Computed values

Task: estimate the r2SCAN+rVV10 result for cobalt substituting for platinum (site 4 of 4) in V₂Pt₉Au in P4/mmm (1/18 substitution).
Answer: largest single-site spin moment (m_max) 2.156 μB

Task: estimate the r²SCAN result for the (010) surface of TiVO4 in Imm2 (5.6 Å film).
Answer: largest single-site spin moment (m_max) 0.844 μB

Q: What does HISS give for a sheet of MnCoO4 in C2/m (2 layers)?
A: The largest single-site spin moment (m_max) is 2.829 μB.

Q: What does GGA-PBEsol give for the (100) surface of KSmPdO3 in C2/m (6.3 Å film)?
A: The largest single-site spin moment (m_max) is 5.099 μB.

Q: What does r2SCANh give for Na₃LiMn₂Br₄Cl₄ in Pm?
A: The largest single-site spin moment (m_max) is 4.573 μB.

Q: What does GGA-PBEsol give for a (0 0 1) slab of CeSI in Pbca (slab thickness = 11.1 Å)?
A: The largest single-site spin moment (m_max) is 0.962 μB.

Q: What does OFR2 give for monoclinic FeAsO4 in P21/c (remark: not the ground state)?
A: The largest single-site spin moment (m_max) is 3.988 μB.
Experimentally, it has an ordered moment of 4.01 μB (for Fe, 4.2 K, time-of-flight neutron powder diffraction).

Q: What does r²SCAN give for a (0 1 0) slab of In₂CrTeO₈ in Cmmm (slab thickness = 6.9 Å)?
A: The largest single-site spin moment (m_max) is 1.804 μB.

Task: estimate the HSE result for a (112̄0) slab of CrTi₂ZrN₄ in R3m (slab thickness = 7.6 Å) (remark: doubtful: the result may have an error that comes from the set-up or the analysis).
Answer: largest single-site spin moment (m_max) 2.666 μB

Task: estimate the r2SCAN+rVV10 result for InCrO₃ in R3̄.
Answer: largest single-site spin moment (m_max) 2.588 μB
Measurements on InCrO3 (Pnma) find an ordered moment of 2.5 μB (for Cr, 1.5 K, neutron powder diffraction).

Q: What does HISS give for a (1 0 0) slab of beta-RbCrCl₃ (slab thickness = 6.0 Å) (remark: not the ground state)?
A: The largest single-site spin moment (m_max) is 3.644 μB.

Q: What does vdW-DF2 give for CrAs₂ in Pnn2?
A: The largest single-site spin moment (m_max) is 2.262 μB.

Task: estimate the GGA-PBEsol result for monoclinic La₂MnNiO₆.
Answer: largest single-site spin moment (m_max) 2.643 μB
When La2MnNiO6 (double perovskite) is measured, the ordered moment is 3 μB (ceramic, for Mn, neutron diffraction).

Q: What does rMGGAC give for a (112̄0) slab of FrCrSe₂ in R3m (slab thickness = 7.7 Å) (remark: doubtful)?
A: The largest single-site spin moment (m_max) is 3.109 μB.

Q: What does HSE give for LuVO₃ in Pnma?
A: The largest single-site spin moment (m_max) is 1.629 μB.
In experiments on it, the ordered moment is 1.18 μB (distorted perovskite, for V, 4.2 K, neutron diffraction).

Task: estimate the HSEsol result for a (1 0 0) slab of Gd₂CuO₄ in I4/mmm (slab thickness = 7.7 Å).
Answer: largest single-site spin moment (m_max) 6.850 μB

Task: estimate the HSEsol result for KHoS₂ in R3̄m (remark: not the ground state).
Answer: largest single-site spin moment (m_max) 3.996 μB

Q: What does r²SCAN give for a (112̄0) slab of InZnVF₆ in P312 (slab thickness = 8.0 Å)?
A: The largest single-site spin moment (m_max) is 1.635 μB.

Q: What does HSE give for Fe substituting for Co in Cu2CoSiO5 in C2/m (1 in 4) (remark: doubtful)?
A: The largest single-site spin moment (m_max) is 3.669 μB.

Q: What does Hartree-Fock give for orthorhombic CuGeO₃ (remark: not the ground state)?
A: The largest single-site spin moment (m_max) is 0.932 μB.

Q: What does HSE give for Cu₂NiO₃ in Pmmn (remark: not the ground state)?
A: The largest single-site spin moment (m_max) is 1.737 μB.

Q: What does HSE give for a (101̄0) slab of CoPt₂Ni₃ in P3̄m1 (slab thickness = 4.6 Å) (remark: doubtful: the run may have ended in a false, metastable or unconverged electronic or spin state)?
A: The largest single-site spin moment (m_max) is 2.445 μB.

Q: What does r²SCAN give for RaMnTeO6 in P312?
A: The largest single-site spin moment (m_max) is 2.646 μB.

Q: What does HSE give for a (010)-cut slab of CdNiF₄ (film thickness ca. 10 Å, Miller indices {110} referred to the underlying tetragonal lattice)?
A: The largest single-site spin moment (m_max) is 1.795 μB.